crystal & symmetry & system & theory & volume [Å³ per atom] & experiment \\
\hline
Y$_{6}$ScInN$_{8}$ & C2/m & - & DFT (LDA) & 13 & - \\
SnSi$_{4}$C$_{3}$Ge$_{2}$ & R3m & under 3 GPa & DFT-PBEsol & 15 & - \\
MoRu$_{9}$ & P-6m2 & - & GFN1-xTB (tight binding) & 15 & - \\
BeZnTe2 & P-4m2 & - & DFT-PBEsol & 25 & - \\
MgCl$_{2}$ & Pnnm & - & DFT-PBEsol & 21 & MgCl2 (P-3m1): volume = 22.68 Å³/atom (diffraction) \\
CdHg$_{2}$Te$_{3}$ & Imm2 & (001) in-plane biaxial strain of -1.2% & Stillinger-Weber (force field) & 33 & - \\
Nb3Co3Ge2Si & P-62m & - & PET-OMat-S (machine-learned potential) & 14 & - \\
CdZn6O7 & C2/m & - & DFT (LDA) & 10 & - \\
Cd$_{3}$TeS$_{2}$ & Cmc2$_{1}$ & uniaxial strain ∥ [100]: +1.2% & PET-OMAD-S (machine-learned potential) & 28 & - \\
HfTi3Si4 & Pm & -1.2% biaxial strain in the (001) plane & PET-OMat-S (machine-learned potential) & 15 & - \\
NiMn$_{2}$S$_{4}$ & Fd-3m & - & SevenNet-l3i5 (machine-learned potential) & 16 & - \\
NaTiNBr & R3m & - & DFT-PBEsol & 16 & - \\